| compound | symmetry | case | method | remark | result | measured |
|---|---|---|---|---|---|---|
| MoTa | P4/nmm | - | PBEsol | - | density of states within about 0.2 eV of the Fermi energy 0.599 states/eV per atom; Fermi-surface average of vF 7.154 10⁵ m/s; orientationally averaged unscreened plasma frequency 7.617 eV; in-plane Drude plasma frequency 7.771 eV; Drude plasma energy ħω_p along the c axis 7.299 eV; directionally averaged resistivity–mean free path product 7.099 10⁻¹⁶ Ω m² | - |
| Ni2ZrSi2 | I4/mmm | - | PBEsol | - | density of states within about 0.2 eV of the Fermi energy 0.583 states/eV per atom; G_VRH 88.16 GPa; VRH Young's modulus 228.3 GPa; elastic stiffness c11 278.0 GPa; elastic stiffness c12 112.5 GPa; elastic stiffness c13 150.2 GPa | - |
| Au2CuIn | P3m1 | on the lattice of Au2AgIn | PBEsol | doubtful | density of states within about 0.2 eV of the Fermi energy 0.273 states/eV per atom | - |
| D022 NbAl3 | I4/mmm | at 5 GPa | PBE | - | density of states within about 0.2 eV of the Fermi energy 0.128 states/eV per atom | - |
| TaNbN2 | P-6m2 | - | PBE | - | density of states within about 0.2 eV of the Fermi energy 0.068 states/eV per atom | - |
| lutetium | P63/mmc | biaxial ε∥ = +1%, (0001) plane | r²SCAN | - | density of states within about 0.2 eV of the Fermi energy 1.637 states/eV per atom; Fermi-surface average of vF 3.062 10⁵ m/s; orientationally averaged unscreened plasma frequency 4.080 eV; in-plane Drude plasma frequency 3.433 eV; Drude plasma energy ħω_p along the c axis 5.135 eV; directionally averaged resistivity–mean free path product 10.21 10⁻¹⁶ Ω m² | - |
| HfZrTi2N2 | Amm2 | - | LAK | - | density of states within about 0.2 eV of the Fermi energy 0.430 states/eV per atom | - |
| OsO2 | P42/mnm | - | PBEsol | - | density of states within about 0.2 eV of the Fermi energy 0.533 states/eV per atom; G_VRH 94.75 GPa; VRH Young's modulus 258.3 GPa; elastic stiffness c11 332.9 GPa; elastic stiffness c12 298.9 GPa; elastic stiffness c13 240.1 GPa | - |
| AlB2-type scandium diboride | - | - | r²SCAN | - | density of states within about 0.2 eV of the Fermi energy 0.281 states/eV per atom; Fermi-surface average of vF 6.315 10⁵ m/s | - |
| MoHfC | P3m1 | - | WC | - | density of states within about 0.2 eV of the Fermi energy 0.682 states/eV per atom; Fermi-surface average of vF 2.194 10⁵ m/s | - |
| Ir3Hf | Pm-3m | biaxial ε∥ = -1.2%, (001) plane | PBE | - | density of states within about 0.2 eV of the Fermi energy 0.651 states/eV per atom; Fermi-surface average of vF 5.250 10⁵ m/s | - |
| SrRh2 | Fd-3m | - | PBEsol | - | density of states within about 0.2 eV of the Fermi energy 1.135 states/eV per atom; G_VRH 44.85 GPa; VRH Young's modulus 120.2 GPa; elastic stiffness c11 175.5 GPa; elastic stiffness c12 99.94 GPa; elastic stiffness c44 50.30 GPa | - |
| gamma-vanadium dihydride | - | - | vdW-DF-cx | - | density of states within about 0.2 eV of the Fermi energy 0.466 states/eV per atom; Fermi-surface average of vF 3.481 10⁵ m/s; orientationally averaged unscreened plasma frequency 5.097 eV; directionally averaged resistivity–mean free path product 7.094 10⁻¹⁶ Ω m² | - |
| hexagonal rhenium diboride | - | - | r²SCAN | - | density of states within about 0.2 eV of the Fermi energy 0.197 states/eV per atom | - |
| HgAgS | Cmcm | - | WC | - | density of states within about 0.2 eV of the Fermi energy 0.384 states/eV per atom | - |
| L12 Ga3Sc | - | biaxial ε∥ = -2.25%, (111) plane | r²SCAN | - | density of states within about 0.2 eV of the Fermi energy 0.401 states/eV per atom; orientationally averaged unscreened plasma frequency 6.912 eV; in-plane Drude plasma frequency 6.763 eV; Drude plasma energy ħω_p along the c axis 7.201 eV; directionally averaged resistivity–mean free path product 9.694 10⁻¹⁶ Ω m²; ab-plane ρ × λ 10.30 10⁻¹⁶ Ω m² | - |
| MoAg | Pmma | - | r²SCAN | - | density of states within about 0.2 eV of the Fermi energy 0.790 states/eV per atom; Fermi-surface average of vF 4.002 10⁵ m/s; orientationally averaged unscreened plasma frequency 5.423 eV; directionally averaged resistivity–mean free path product 8.293 10⁻¹⁶ Ω m² | - |
| Mo3NbN4 | P-6m2 | - | RPBE | - | density of states within about 0.2 eV of the Fermi energy 0.349 states/eV per atom | - |
| half-Heusler NiMgSb | - | - | PBEsol | - | density of states within about 0.2 eV of the Fermi energy 0.471 states/eV per atom; Fermi-surface average of vF 6.869 10⁵ m/s; G_VRH 48.28 GPa; VRH Young's modulus 123.5 GPa; elastic stiffness c11 160.1 GPa; elastic stiffness c12 59.61 GPa | - |
| L10 NiCu | P4/mmm | - | PBEsol | doubtful | density of states within about 0.2 eV of the Fermi energy 1.133 states/eV per atom | - |
| B19 IrW | - | - | PW91 | - | density of states within about 0.2 eV of the Fermi energy 0.608 states/eV per atom; Fermi-surface average of vF 5.901 10⁵ m/s | - |
| LiAu5 | F-43m | - | PBE+D3(BJ) | - | density of states within about 0.2 eV of the Fermi energy 0.201 states/eV per atom | - |
| B2 NiAl | Pm-3m | - | RPBE | - | density of states within about 0.2 eV of the Fermi energy 0.441 states/eV per atom; Fermi-surface average of vF 6.702 10⁵ m/s; G_VRH 69.87 GPa; VRH Young's modulus 181.8 GPa; elastic stiffness c11 195.0 GPa; elastic stiffness c12 131.0 GPa | shear modulus = 71.5 GPa (polycrystal, 295 K), Young's modulus = 188 GPa (B2, polycrystal, 298 K, stoichiometric), C11 = 211.5 GPa (single crystal), C12 = 143.2 GPa (single crystal) |
| Al4WTa | P4/mmm | - | RPBE | - | density of states within about 0.2 eV of the Fermi energy 0.808 states/eV per atom | - |